Crystal & Space group & Case & Theory & Remark & Work function [eV] & lab value \\
\hline
body-centered tetragonal In(1 0 0) & - & 10.1 Å film & DFT (LDA) & - & 4.02 & In (I4/mmm): work function 4.12 eV \\
rutile F$_{2}$Ni(0 0 1) & - & 4.6 Å film & WC & doubtful & 5.12 & - \\
HfSi & - & (100) film, about 10 Å thick & DFT (PBE) & - & 2.78 & - \\
orthorhombic PtSi(1 0 0) & Pnma & 5.6 Å film & DFT (PBEsol) & - & 5.20 & PtSi (Pnma): work function 4.97 eV \\